Experiment gives TlCuSe2 (I-42d) a volume of 24.81 Å³/atom (diffraction). r²SCANh gives TlCuSe2 [I-42d] a cell volume per atom of 25 Å^3/atom.
DFT-PBE gives Ag₆Mo₁₀O₃₃ [P1̄] (remark: it relaxed far from the starting structure) an E_form of -1.6 eV per atom.
When CoCr2O4 (Fd-3m) is measured, the volume is 10.34 Å³/atom (diffraction). HSEsol predicts that spinel CoCr2O4 [Fd-3m] has a cell volume per atom of 10 Å^3/atom.
Measurements on B2Co3Lu (P6/mmm) find a Debye temperature of 476 K (calorimetric, specific heat). DFT-PBEsol gives B₂Co₃Lu [P6/mmm] a longitudinal wave velocity vl of 6.50 km/s, a transverse sound speed cT of 3.75 km/s and a Debye temperature of 569 K.